Compound; Symmetry; System; experiment; Method; Remark; Result
Sc₂Ru₃Ga; R3̄m; -; -; r2SCAN with spin–orbit coupling; -; "magnetocrystalline anisotropy coefficient 0.45 MJ/m³; E_MAE 0.092 meV per magnetic atom; anisotropy field 5.0 T; κ (magnetic hardness) 3.33; theoretical maximum energy product 10 kJ/m³"
As2TeSe2; C2/m; As vacancy, site 4i at 0.12 0 0.43; -; r2SCAN+rVV10 with HSE06 band edges; "further charges may be stable; From another starting structure this defect rearranged the whole cell, so a lower form exists, its energies are upper limits, and its levels may be wrong. But that is only a suspicion, since that run was in the first supercell, whose crystal had moved, and may have been on another site"; (+1/-3) level relative to the valence band maximum 0.51 eV
CsNa₂Be₆(BO₃)₅; C2; temp. 300 K; -; r²SCAN; -; "percent of heat-carrying phonon scattering due to four-phonon processes 11; Wigner coherence term as a percentage of total κL 37"
Ti2CrAu; P4/mmm; -; -; r²SCAN; -; mean spins by Hirshfeld partitioning (Cr) 1.16 μB
ordered Bi₂Te₁.₅Se₁.₅; R3m; holes; -; HSE06 with spin–orbit coupling; -; "(PF/τ)_max (300 K) 7.5 ×10¹⁰ W/(m K² s); (PF/τ)_max (600 K) 17 ×10¹⁰ W/(m K² s); (PF/τ)_max (900 K) 25 ×10¹⁰ W/(m K² s)"
FePd₃Pt₂; Cmmm; -; -; r2SCAN with spin–orbit coupling; -; "magnetocrystalline anisotropy coefficient 0.53 MJ/m³; E_MAE 0.29 meV per magnetic atom; anisotropy field 2.0 T; κ (magnetic hardness) 1.22; theoretical maximum energy product 88 kJ/m³"
Nb9O21(PO4); I-4; interstitial O, in the growth that favours it most; -; r2SCAN with HSE06 band edges; By its imaginary polar vibration the perfect crystal would distort at 0 K, and these numbers are for the undistorted form; formation energy (EF = Eg/2) 2.26 eV
La₂Ir₂Ge; C2/c; Ir-193 Moessbauer spectrometry; -; r²SCAN; -; "quadrupole splitting (QS) at the Ir site 6.46 mm/s; electric field gradient Vzz at Ir 38.6 ×10²¹ V/m²; asymmetry parameter of the electric field gradient at Ir 0.73"
Ba2PdPt4Sn3; P-4m2; -; -; r²SCAN; -; electric field gradient Vzz at Pd -0.53 ×10²¹ V/m²
Ba₂GeP₂; P2₁/c; -; -; r2SCAN with spin–orbit coupling; The undoped crystal's own electrons and holes change the coefficient by 10 μV/K or more up to 10¹⁸ per cm³ at 600 K and up to 10¹⁹ at 900 K, and the second set's often at heavier doping and lower temperature too. Those values, of which some even have their sign reversed, hang on the gap, and on giving electrons and holes the same relaxation time. r2SCAN usually makes a gap too narrow. HSE06 gives these bands a gap of 0.94 eV; 300 K intrinsic carrier concentration 6.1e+13 per cm³
tribarium silicate; I4/mcm; Baᵢ center, in the growth limit that most favours this defect; -; r2SCAN with HSE06 band edges; further charges may be stable; "formation energy in the +2 charge state with the Fermi level at the valence band maximum -1.61 eV; formation energy in the +1 charge state with the Fermi level at the valence band maximum 2.49 eV; formation energy in the 0 charge state with the Fermi level at the valence band maximum 6.51 eV"
KCu2TiCl8; P-1; -; -; r2SCAN+U+rVV10; -; AFM–PM transition temperature TN 11 K
chromium diantimonide (CrSb2); P1̄; -; "CrSb2 (Pnnm): Sommerfeld coefficient = 0 mJ/(mol K²) (roughly, within experimental error, below 7 K, from the heat capacity, on a single crystal); CrSb2 (loellingite, Pnnm): density = 7.24 g/cm³"; r²SCAN; -; "E_above_hull 159 meV/atom; cohesive energy of the solid 2.80 eV atom⁻¹; total DOS at the Fermi energy 0.17 per eV per atom; bare linear specific-heat coefficient γb 1.17 mJ/(mol K²); theoretical density 6.43 g/cc; SOC-corrected formation energy 0.061 eV atom⁻¹"
glassy SiO₂; -; Ni(Si) center, site average; -; HSE; "this method missed its lab check; a learned potential made the glass; HSE06 spreads holes too much in silica"; "vertical charge transition level above the VBM, charge +1 to 0 2.14 eV; E_CBM − ε_vert(+1→0) 5.35 eV; vertical charge transition level above the VBM, charge 0 to -1 3.84 eV; E_CBM − ε_vert(0→-1) 3.65 eV"
HfO2; Pca21; V on Hf's site; -; r2SCAN with HSE06 band edges; further charges may be stable; luminescence band width at 300 K for capture of an electron by the defect with charge 0 0.76 eV
Ca₃Ga₂; P4/mbm; -; -; r²SCAN; -; net spin moment 0.00 μB/atom